Benchmark for K3Pt2O4 (Cmcm)

### Volume
| source | value | notes |
|---|---|---|
| lab | 18.21 Å³/atom | diffraction |
| r2SCAN | 17.99 Å³/atom | calculated |